1. HfFe2Pd9 (P4/mmm): r2SCAN computed band gap E_g 0.0 eV
2. manganese iron oxide (Mn2FeO4) (C2/m): HSE06 computed band gap E_g 0.0 eV
3. strontium nickel oxide (SrNiO3) (Pm-3m): HSE06 computed band gap E_g 0.0 eV
4. Tl3Mn2Cl7 (I4/mmm): HSE06 computed band gap E_g 4.7 eV
5. Y3Bi2Sb (P-3m1): r2SCAN+rVV10 computed band gap E_g 0.0 eV
6. Fr3Br2Cl (P-3m1): HSE06 computed band gap E_g 5.1 eV
7. zirconium vanadium oxide (ZrVO4) (P21/c): HSE06 computed band gap E_g 2.4 eV
8. tungsten nitride (W2N) (P63/mmc): HSE06 computed band gap E_g 0.0 eV
9. rubidium samarium bismuth telluride (Rb3SmBi2Te6) (C2/m): HSE06 (remark: 4f levels left out) computed band gap E_g 2.3 eV
10. strontium tin fluoride (SrSnF4) (P4/mmm): HSE06 computed band gap E_g 4.2 eV
11. CdCsAsSe3 (P21/c): HSE06 computed band gap E_g 2.8 eV
12. Ba2ScSbO6 (Fm-3m): GW (G0W0 from r2SCAN) computed band gap E_g 6.1 eV [expt.: band gap = 4.2 eV (powder, diffuse reflectance)]